At the HSE level, ReAlSi [I4mm] shows a calculated Eg^dir of 1.40 eV.
At the HSE level, YNiSb [F-43m] shows a calculated Eg^dir of 1.50 eV.
According to r²SCAN, Mn9Be5Si13 [I4mm] has a formation energy with respect to competing phases of 12 meV atom⁻¹.
At the r²SCAN level, CsScO₂ [P6₃/mmc] shows a bulk modulus B of 103 GPa.
According to PBEsol+DMFT at 600 K, RbKMnCl₅ [Pmmm] (double counting: following, kelvin: 600) has a magnetic-ion contribution to the states at the poorer edge of that gap of 45 %.
According to r²SCAN, CeReB2 [Pnma] has a heat of formation of -0.49 eV atom⁻¹.
According to r2SCAN+U, Ni2TiO4 [I4/mmm] has an atomic volume of 10.0 A^3/atom.
At the HSE level, trisodium niobate (Na₃NbO₄) [C2/m] shows a net magnetic moment μ of 0.00 μ_B/atom.
At the r²SCAN level, TaNiB [P-62m] shows a volumetric mass density of 12.73 g cm⁻³, a cohesive energy (E_coh) of 6.87 eV atom⁻¹ and a total DOS at the Fermi energy of 0.27 per eV per atom.
At the r²SCAN level, Ta₃Ni₄Be₃Si₂ [C2/m] shows a heat of formation of -0.43 eV atom⁻¹.
According to r²SCAN, MnRhIr [I4mm] has an atomic volume of 13.6 A^3/atom.
At the r²SCAN level, Tl₃SeF [R3c] shows a net magnetic moment μ of 0.00 μ_B/atom.
At the r2SCAN+rVV10 level, Cm3NCl6 [P-1] shows a heat of formation of -2.44 eV atom⁻¹.
At the r²SCAN level, Li₂HgO₂ [Pmm2] shows a heat of formation of -1.42 eV atom⁻¹.
According to r²SCAN, UMn₂Ge₂ [I4/mmm] has a net magnetic moment μ of 0.00 μ_B/atom. As measured, it has a net moment of 1.2 μB/atom (roughly, at a low temperature, by pulsed-field magnetisation, on a single crystal).
At the r²SCAN level, HfFe₂Si₂ [I4/mmm] (no spin) shows a bulk modulus B of 205 GPa.
According to HSE, BaMg₂Bi₂ [P3̄m1] has a calculated band-gap energy of 1.07 eV.
At the HSE level, Cs₈I₇ [Fm3̄m] shows a calculated Eg^dir of 1.25 eV.
At the an optimally tuned hybrid with spin-orbit coupling level, rutile germanium(IV) oxide [P4₂/mnm] shows a calculated band-gap energy of 4.67 eV. In experiments on it, the optical gap is 5.35 eV (rutile, direct-allowed transition).
According to r2SCAN+U, MgFeF6 [P-1] has an atomic volume of 12.0 A^3/atom.
According to r²SCAN, Mn₂Th₃N₆ [I4/mmm] has a heat of formation of -1.48 eV atom⁻¹.
According to GGA-PBE, VCr₂Si₆ [C222] has a volumetric mass density of 4.90 g cm⁻³, a formation energy with respect to competing phases of 19 meV atom⁻¹, a cohesive energy (E_coh) of 4.94 eV atom⁻¹ and a total DOS at the Fermi energy of 0.47 per eV per atom.
At the HSE level, TlInI₂ [Amm2] shows a calculated Eg^dir of 1.97 eV.
At the r2SCAN+rVV10 level, Tl₂AgVS₄ [C2/c] shows a net magnetic moment μ of 0.00 μ_B/atom.